First-principles data

CrCs2H5 [P4/mmm] by HSE -> HSE06 birefringence at 193 nm 0.685, index of refraction at λ = 193 nm (HSE06) 1.44
matlockite-type NdOCl by HSE (remark: 4f levels left out) -> theoretical E_gap 6.0 eV; vs expt.: NdOCl (P4/nmm): band gap 4.57 eV (nanostructure)
AlMnCaF7(011) surface [P2/m] by r2SCAN+U -> E_vac − E_VBM 6.0 eV
YSi3O [P-3m1] by r²SCAN -> G-modulus 64 GPa, elastic modulus (E) 158 GPa
Ir2Ta3Si3 [Cmcm] by a learned potential, quasi-harmonic to first order, on a structure that the potential relaxed and DFT didn't -> linear thermal expansion coefficient α_c at 300 K calculated with a machine learning interatomic potential 7.6 ×10⁻⁶ K⁻¹
Pb3Y2Si3O12 [P63/m] by r²SCAN -> E_f -2.8 eV per atom
ZnSc8Ti9N18 [P-31m], (2-1-14) surface by r²SCAN -> workfunction 2.5 eV
Heusler alloy TiRu2Ge, temperature: 300, mass of: Ge, mass: 28.0 by Boltzmann equation in r2SCAN+rVV10, with Ge's mass set to 28 -> mean relative phonon linewidth at 300 K (BTE, r2SCAN, one element's mass changed) 0.41 %, relative coherence contribution to the lattice thermal conductivity at 300 K (BTE, r2SCAN, one element's mass changed) 0.61 %, relative weight of four-phonon processes in the scattering of heat-conducting phonons at 300 K after changing the mass of one atomic species (r2SCAN Boltzmann transport) 3.6 %, mean free path above which phonons carry half of the heat at 300 K (Boltzmann transport equation, r²SCAN, altered mass for one element) 31.9 nm
Ti3Sn7O20 [Cmmm] by r²SCAN -> mean atomic volume 12 Å^3/atom
ZrSn2Se4 [Pbam], (110) surface by r2SCAN+rVV10 -> surface energy σ 0.2 J m⁻²
Ni3Mn4As4 [P-43m] by r²SCAN -> E_f -0.4 eV per atom
Mg2TeS [I-42d], temperature: 300 by Boltzmann equation in PET-MAD, on a structure that the potential relaxed and DFT didn't -> isotropic average of the lattice thermal conductivity κ_l at 300 K from MLP-based BTE calculations 10.99 W/m·K, lattice thermal conductivity along the most conductive direction at 300 K from the Boltzmann transport equation with a machine-learned potential 11.31 W/m·K, lattice contribution to the thermal conductivity at 300 K, minimized over direction (Boltzmann equation, ML interatomic potential) 10.36 W/m·K, κ_ph anisotropy ratio (max/min, 300 K, MLFF + BTE) 1.09, isotropic average of κ_l at 300 K in the absence of isotopic disorder (MLFF-based Boltzmann transport calculation) 11.47 W/m·K, MLIP-predicted mean relative line width of the phonon modes at 300 K from the Peierls-Boltzmann equation 0.73 %
TlAlGe2O6 [I41/a], temperature: 300 by Boltzmann equation in r2SCAN -> mode-averaged phonon linewidth normalized by frequency at 300 K with the r2SCAN meta-GGA 8.1 %
TiSb [P63/mmc] by r²SCAN -> ρ_calc 6.45 g/cc, ΔE vs. competing phases 57 meV per atom, cohesive energy per atom 4.12 eV per atom, density of states at the Fermi level 0.49 per eV per atom
Sc3SiCl3 [I4132] by r2SCAN, from the Fermi surface -> average plasma frequency 1.86 eV
InSbSe [Pm] by r2SCAN+rVV10 -> bulk modulus 22 GPa